DFT results

[SCAN] Li2 Ni1 O8 W2 (space group P-1), biaxial ε_∥ = -1.5%, (010) plane: computed energy band gap = 2.26 eV
[r²SCAN+SOC] GeSiCSn (space group Cm): computed energy band gap = 0.00 eV
[r²SCAN+rVV10] Cr3 O12 W1 (space group Pm), biaxial ε_∥ = +3%, (001) plane: computed energy band gap = 1.27 eV
[PBEsol0] tetragonal SrTiO3: computed energy band gap = 4.07 eV; vs measured: band gap = 3.26 eV (perovskite, single crystal, 3 K, optical absorption)
[DFT (PBE)] GaBP2 (space group P-4m2), Pmm2 order with 67% unlike pairs: computed energy band gap = 0.37 eV
[HSE06@PBE] O6 Pt1 S1 Sr2 (space group I4/m): computed energy band gap = 2.96 eV
[HSE03] S6 Ti1 Zr2, two-dimensional crystal, -1.2% in-plane uniaxial strain perpendicular to the shortest lattice vector: computed energy band gap = 1.12 eV
[PBE+D4] O3 Sb2 (space group Fdd2): computed energy band gap = 3.12 eV; vs measured: O3 Sb2 (Fd-3m): optical gap = 4.0 eV (roughly, for indirect transitions, at an unstated temperature, by optical measurements)
[RPBE] O7 Tl4 V2 (space group P-3m1): computed energy band gap = 2.55 eV
[r2SCAN meta-GGA] cubic CsLiMoO4: computed energy band gap = 4.91 eV; vs measured: optical gap = 4.2 eV (single crystal, optical absorption edge)
[SCAN] CsPbBr2I (space group P4/mmm), +0.8% biaxial strain in the (100) plane: computed energy band gap = 1.56 eV
[DFT (PBEsol)] TaNbSb2 (space group P1), Cm order: computed energy band gap = 0.00 eV
[DFT (PBEsol)] CdAl4O7 (space group C2/c), +2.4% uniaxial strain along [100]: computed energy band gap = 3.28 eV
[DFT (PBEsol)] Hf2 O8 Ti1 Zr1 (space group P-42m), biaxial ε_∥ = -4.5%, (001) plane: computed energy band gap = 3.23 eV
[DFT (PBE)] C1 Ge2 Si1 (space group R3m), at 6 GPa: computed energy band gap = 0.00 eV
[PBE0@PBE] HfZr3S8 (space group Amm2): computed energy band gap = 2.38 eV